Computed values

[PBEsol] CuGdO2 (P63/mmc, hexagonal), external pressure of 4.5 GPa: largest on-site spin moment = 6.832 Bohr magnetons
[HSE03] L12 titanium trialuminide (Pm-3m, cubic), +1% equibiaxial strain in (001), other strain components zero: lowest Γ-point phonon frequency excluding acoustic modes (imaginary reported as negative) = 255.1 cm^-1
[r²SCAN] cadmoselite (cadmium selenide), biaxially strained by -1% in the (10-10) plane: strain energy E_s = 1.223 meV per atom, mean in-plane normal stress in the tension-positive convention = -0.681 GPa
[r2SCAN+D3(BJ)-ATM] Ba2CdTeO6 (R-3), +1.2% biaxial strain in the (0001) plane: strain energy E_s = 2.785 meV per atom, mean in-plane normal stress in the tension-positive convention = 2.526 GPa
[PET-OMAD-S (machine-learned potential)] ordered Ba0.5Ca0.5ZnSi (P-3m1, trigonal): c44 = 37.16 GPa, isotropic Poisson ratio (VRH) = 0.203, v_L (polycrystal) = 4.769 km s⁻¹, transverse elastic wave velocity in the polycrystal = 2.911 km s⁻¹, Debye temperature (elastic) = 336.9 K
[LDA] ZnTe (F-43m), -1.2% uniaxial strain along [001]: volume per atom = 26.6 Å^3/atom [experiment: unstrained ZnTe (F-43m): volume 28.08 Å³/atom (diffraction)]
[SOGGA] Al2AsIn2N3 (Pm, monoclinic), biaxially strained by -3% in the (001) plane: volume per atom = 14.6 Å^3/atom
[PBE0] Ga4PAs2Sb (Amm2): theoretical VBM–CBM gap = 1.15 eV
[PBEsol] Sn2Ge3S2Se3 (R3m), -0.75% uniaxial strain along [0001] (remark: doubtful: it relaxed to a cell whose proportions differ from the given one's by over 8%): strain energy E_s = 0.162 meV per atom, stress along the uniaxial loading direction (positive for tension) = -0.316 GPa
[MACE-MPA-0 (machine-learned potential)] AgNi5Sn2 (Amm2, orthorhombic): formation energy per atom = -0.07 eV atom⁻¹
[PBEsol] HfPbPd (F-43m, cubic): formation energy per atom = -0.48 eV atom⁻¹
[SCAN+rVV10] AgSSb (C2/m, monoclinic), external pressure of 1.5 GPa: theoretical VBM–CBM gap = 0.00 eV
[PET-OMAD-S (machine-learned potential)] AsBr2ClZn3 (Pm, monoclinic): transverse elastic wave velocity in the polycrystal = 1.730 km s⁻¹, Debye temperature (elastic) = 191.5 K
[DD-r2SCANH] PdSnS4 (C2/m): theoretical min. direct gap = 1.578 eV
[MACE-MPA-0+D3(BJ) (machine-learned potential)] ordered In0.5Al0.5BN2 (I-4, tetragonal): lowest Γ-point phonon frequency excluding acoustic modes (imaginary reported as negative) = 214.8 cm^-1
[OFR2] Ag2LaSb2Sr (P-3m1, trigonal): volume per atom = 27.0 Å^3/atom
[mTASK] Ba3Al4O9 (R-3m) (remark: doubtful): hole eff. mass (directional harmonic avg.) = 1.150 m_0
[LDA] NbRuTi3 (R3m, rhombohedral): D(E) averaged from about 0.4 eV below to about 0.4 eV above E_F = 1.071 states/eV per atom, ΔH_mix relative to Ti4Ru (R-3m) and Nb4Ru (R-3m) = -6.796 meV per atom
[PBEsol] Cd2Ga2O5 (R3m, rhombohedral): incompressibility = 145 GPa
[r2SCAN+D4+SOC] RbAgZnS2 (C2/c): formation energy per atom = -0.88 eV atom⁻¹
[WC] ScGaAl2N4 (P-42m): lowest Γ-point phonon frequency excluding acoustic modes (imaginary reported as negative) = 205.7 cm^-1
[PBEsol] PdSi2Ti (Pmn21, orthorhombic): formation energy per atom = -0.61 eV atom⁻¹
[PBEsol] PtTi4Zn (P4/mmm, tetragonal): formation energy per atom = -0.44 eV atom⁻¹
[HSE06] Na2PSe4Tl (I-42m, tetragonal): formation energy per atom = -0.69 eV atom⁻¹